Simulation summary

[GGA-PBEsol] tetragonal Ca2AgAlTe4 (I-42m) (remark: without LO-TO splitting): ω_max(Γ) = 293 cm^-1
[GGA-PBEsol] cubic MnPd2Pb (Fm-3m), +2.4% (001) biaxial strain: magnetization M = 1.04 μB per atom
[HSE] tetragonal NbRu2 (I4/mmm) (remark: doubtful: it includes the strain energy of another functional's geometry): enthalpy of formation = -0.08 eV per atom
[HISS+SOC] cubic Pt3Al (Pm-3m), -0.8% (110) biaxial strain: volume = 14.3 Å3/atom
[PET-OMat-S (machine-learned potential)] InGa3P2Sb2 (Pm) (remark: without LO-TO splitting): ω_max(Γ) = 313 cm^-1
[EAM (force field)] tetragonal Ti4CuAl3 (P4/mmm): Voigt–Reuss–Hill shear modulus = 26.40 GPa, polycrystalline Young's modulus (Hill) = 71.20 GPa, elastic tensor component C11 = 132.6 GPa, elastic tensor component C12 = 45.57 GPa, elastic tensor component C13 = 67.56 GPa, elastic tensor component C33 = 86.34 GPa
[PET-OMat-S (machine-learned potential)] PdPtTe2 (Pmmm): bulk modulus K = 70 GPa
[GGA-PBEsol] monoclinic CsNaSn2O3 (C2) (remark: without LO-TO splitting): ω_max(Γ) = 643 cm^-1
[r²SCAN] rhombohedral HfW2C2 (R-3m): enthalpy of formation = -0.45 eV per atom
[r²SCAN] monoclinic WAlO4 (C2/m), -0.5% (010) biaxial strain: volume = 9.8 Å3/atom; vs experiment: unstrained WAlO4 (C2/m): volume 9.78 Å³/atom (diffraction)
[SevenNet-0 (machine-learned potential)] monoclinic Ga3AlN3As (Pm), -2.4% (001) biaxial strain (remark: doubtful: it relaxed to a cell whose proportions differ from the given one's by over 8%): volume = 14.8 Å3/atom
[LDA] B4NP3 (P3m1): volume = 10.0 Å3/atom